DFT results

## La2ScAlO6 (P4/mmm), at 6 GPa
DFT-PBE results
remark: doubtful
hole effective mass (harmonic mean over directions): 1.173 m_e

## Sr2HfSnO6 (I4/m), -1% uniaxial strain along [110]
SevenNet-l3i5 (machine-learned potential) results
energy difference ΔE with respect to the unstrained lattice: 0.999 meV per atom
uniaxial stress σ (positive in tension): -2.331 GPa

## alpha-quartz SiO2 (P3221), +1.5% uniaxial strain along [0001]
DFT-PBE results
computed band-gap energy: 5.76 eV
measured: unstrained SiO2 (quartz, P3121): band gap = 9.0 eV (approximate)

## Pb2OF2 (C2/m)
r2SCAN+rVV10 results
volumetric mass density: 7.991 g/cc
mean NN distance: 2.229 angstrom
a: 9.178 angstrom
length of lattice vector b: 7.881 angstrom
c-axis lattice parameter: 5.424 angstrom
interaxial angle β in the conventional cell: 97.10 degrees
measured: Pb2OF2 (P42/nmc): density = 8.16 g/cm³ (single crystal, measured density)

## YLuAl2O6 (P-3m1), +1.2% uniaxial strain along [0001]
HSE06@PBE results
computed direct band gap: 5.779 eV

## La2YAlO6 (P-6m2), on the lattice of La2ScAlO6
DFT-PBE results
remark: doubtful
hole effective mass (harmonic mean over directions): 2.259 m_e

## ScBiO2Te (I4mm)
DFT-PBE results
computed band-gap energy: 0.55 eV

## SbB2N3 (Fmm2)
vdW-DF-cx results
average DOS within approximately ±0.2 eV of the Fermi level: 0.080 states/eV per atom

## 3R-MoS2 (R3m), +2.25% shear strain between [0001] and [11-20]
vdW-DF-cx results
remark: doubtful: the result may have an error that comes from the set-up or the analysis
CBM effective mass: 0.62 m_e
measured: MoS2 (P63/mmc): electron mass = 0.85 m_e (approximate, electron-doped surface layer, density of order 1e13 cm-2, ARPES)

## 2H-WSSe, +1% biaxial strain in the (0001) plane
PBE+D3(BJ) results
CBM effective mass: 0.51 m_e

## In2Ga2SSe3 (P3m1), +2.4% biaxial strain in the (0001) plane
MACE-MPA-0+D3(BJ) (machine-learned potential) results
V/N: 27.7 Å³ per atom

## ε-MoO3
GW (G0W0 from PBEsol) results
computed direct band gap: 4.079 eV
measured: MoO3 (orthorhombic alpha-MoO3, Pnma): smallest direct gap = 3.2 eV (nanostructure, diffuse reflectance spectroscopy)

## MoW3 (Ama2)
DFT-r2SCAN results
volumetric mass density: 16.66 g/cc
mean NN distance: 2.599 angstrom
a: 5.069 angstrom
length of lattice vector b: 7.136 angstrom
c-axis lattice parameter: 7.138 angstrom
average nearest-neighbor distance at the 14-coordinate Mo site: 2.938 angstrom

## Mg4CdZnO6 (P2/m), at 8 GPa
DFT-PBEsol results
total (electronic + ionic) dielectric constant: 13.4

## Bi2FeAlO6 (R-3), -2% biaxial strain in the (0001) plane
DFT-PBE results
largest single-site spin moment (m_max): 3.978 μB
energy difference ΔE with respect to the unstrained lattice: 10.53 meV per atom
direction-averaged in-plane stress σip (positive for tension): -6.936 GPa

## TiSn3S4Se4 (C2/m)
DFT (LDA) results
average DOS within approximately ±0.4 eV of the Fermi level: 0.343 states/eV per atom

## TaNb3N4 (P-6m2), +0.75% biaxial strain in the (0001) plane
DFT-PBE results
a: 2.980 angstrom
c-axis lattice parameter: 11.52 angstrom
volumetric mass density: 9.670 g/cc
mean NN distance: 2.241 angstrom
minimum distance from Ta to its nearest neighbors: 2.239 angstrom
longest center-to-vertex distance in the Ta coordination polyhedron: 2.239 angstrom

## SnO, ultrathin sheet, -0.5% biaxial strain in its plane
DFT (LDA) results
computed direct band gap: 2.777 eV

## MnBi (P63/mmc), +1.2% biaxial strain in the (0001) plane
AM05 results
V/N: 22.2 Å³ per atom
measured: unstrained MnBi (P63/mmc): volume = 24.50 Å³/atom (diffraction)

## CaCN2 (R-3m), -2.4% uniaxial strain along [11-20]
HSE06@PBE results
computed band-gap energy: 4.76 eV

## GaIn2BSb4 (Pm)
DFT-r2SCAN results
average DOS within approximately ±0.2 eV of the Fermi level: 0.077 states/eV per atom

## TiW2N3 (I4/mmm)
r2SCAN+SOC results
formation energy per atom: -0.56 eV/atom

## Cd2GaTaP4 (Pmm2)
DFT-PBEsol results
remark: doubtful: the gap is so narrow that the bands may be crossed or inverted
computed band-gap energy: 0.08 eV

## ZrNBr, ultrathin sheet, -2% biaxial strain in its plane
DFT (LDA) results
electron affinity χ: 4.47 eV